* monoclinic NbTe2 in C2/m, ε_biax = -0.5% in the (100) plane: PET-OMat-S (machine-learned potential) average volume per atom 27.1 Å^3/atom; vs expt.: unstrained NbTe2 (C2/m): volume 26.20 Å³/atom (diffraction)
* calcium tin zinc oxide CaSnZn2O4 in Pmm2: r2SCAN average volume per atom 16.0 Å^3/atom
* In4Ga3P5Bi2 in R3m: r2SCAN average volume per atom 21.8 Å^3/atom
* Mo2GaC MAX phase, uniaxially strained by -2.4% along [0001]: PBEsol average volume per atom 13.0 Å^3/atom